crystal & symmetry & case & method & remark & result & lab value \\
\hline
LaMnSi & #129 & - & rVV10 & - & density of states within about 0.2 eV of the Fermi level 0.718 states/eV per atom; spin polarisation near the Fermi level -58.45 %; largest spin moment on one atom 1.896 μB & ordered moment = 3.27 μB (powder, for Mn, 1.4 K, neutron diffraction) \\
Ga$_{6}$PN$_{5}$ & #157 & - & PET-OMat-S (machine-learned potential) & - & longitudinal speed of sound in a polycrystal 6.935 km/s; transverse speed of sound in a polycrystal 4.093 km/s; elastic Debye temperature 573.6 K & - \\
HfNi$_{4}$As$_{2}$ & #136 & - & revPBE & - & density of states within about 0.4 eV of the Fermi level 0.725 states/eV per atom & - \\
Ga2AlInSb4 & Pm & - & DFT-LDA & - & energy of mixing from GaAlSb2 and GaInSb2 in the R3m structure 2.338 meV/atom & - \\
PaIr$_{3}$ & #123 & ε$_{biaxial}$ = +2.4%, strain plane (001) & DFT-LDA & - & density of states within about 0.4 eV of the Fermi level 0.571 states/eV per atom & - \\
CeTe$_{3}$ & #63 & sheet, 1-layer & DFT-LDA & - & net magnetic moment 0.15 μB per atom & - \\
NaCl-type SrS & - & (110) surface plane, 12.9 Å thick film & PBE0@PBE & - & calculated smallest direct gap 3.853 eV & bulk SrS (NaCl structure, Fm-3m): smallest direct gap = 4.83 eV (2 K, at X) \\
PtGa$_{4}$ & #68 & (110) surface plane, 5.0 Å thick film & r2SCAN meta-GGA & - & work function 4.47 eV & - \\
Cd$_{2}$ZnSTe$_{2}$ & #156 & (11$\bar{2}$0) surface plane, 8.6 Å thick film & DFT (PBE) & - & ionization potential 5.33 eV & - \\
orthorhombic GeSe & - & sheet, 2 ML & rev-vdW-DF2 & - & mean distance to the nearest neighbour 2.553 Å; height between the outermost atoms 8.120 Å; mean spacing of the layers 5.544 Å & - \\
zinc-blende GaN & F-43m & Sn substituting for Ga, 1 in 16 & WC & - & calculated widest gap near the Fermi level 1.248 eV; calculated gap between filled and empty levels 0.000 eV & undoped GaN (zincblende, F-43m): band gap = 3.3 eV (0 K, direct) \\
CdHgTe$_{2}$ & #31 & (100) surface plane, 4.6 Å thick film & PBEsol+D3 & - & ionization potential 5.40 eV & - \\
zinc-blende AlN & - & (110) surface plane, 6.2 Å thick film & r2SCAN meta-GGA & doubtful: it includes the strain energy of another functional's geometry & surface energy 2.50 J/m² & - \\
BaCa$_{5}$ & #12 & - & r2SCAN meta-GGA & - & lattice constant a 6.954 Å; lattice constant b 12.14 Å; lattice constant c 6.957 Å; density 2.014 g/cm³; mean distance to the nearest neighbour 3.965 Å; mean distance from Ba to its 12 nearest neighbours 4.050 Å & - \\
Ti$_{2}$CTeSe & #63 & - & optB88-vdW & - & volume 22.0 Å³ per atom & - \\
InI & Cmcm & (010) surface, 12.5 Å film & r²SCAN+rVV10+SOC & - & surface energy 0.21 J/m² & - \\
MnSe & R-3m & Sb substituting for Mn, 1 in 14 & r2SCAN meta-GGA & - & net spin moment of the cell 4 μB; largest spin moment on one atom 4.357 μB & - \\
MgHg$_{2}$S$_{3}$ & #156 & (11$\bar{2}$0) surface plane, 4.1 Å thick film & HSE06@PBE & - & ionization potential 6.55 eV & - \\
NiAl$_{7}$ & #12 & - & DFT-LDA & - & density of states within about 0.4 eV of the Fermi level 0.365 states/eV per atom & - \\
HfTiO$_{4}$ & #26 & neutral Hf vacancy ($\mathrm{V_{Hf}}$), 24-atom simulation cell & r²SCAN+rVV10 & - & net spin moment of the cell 2 μB; largest spin moment on one atom 0.756 μB & - \\
Ga$_{2}$Al$_{5}$P$_{2}$As$_{5}$ & #8 & neutral As vacancy ($\mathrm{V_{As}}$) (site 1 of 5), 42-atom simulation cell & DFT (PBE) & doubtful: the moment doesn't fit the electron count, so bands are partly filled on this k-mesh & net spin moment of the cell 0.810 μB; largest spin moment on one atom 0.064 μB & - \\
Cd$_{2}$NF & #166 & (11$\bar{2}$0) surface plane, 5.2 Å thick film & DFT (PBEsol) & - & mean distance to the nearest neighbour 2.236 Å; distance between the film's outermost nuclei 3.341 Å; shortest distance between two atoms 2.148 Å & - \\
MgCd$_{2}$O$_{3}$ & #156 & - & DFT (PBE) & - & calculated smallest direct gap 0.294 eV & - \\
TiSiGe & #43 & (100) surface plane, 6.1 Å thick film & r2SCAN meta-GGA & - & work function 4.05 eV & - \\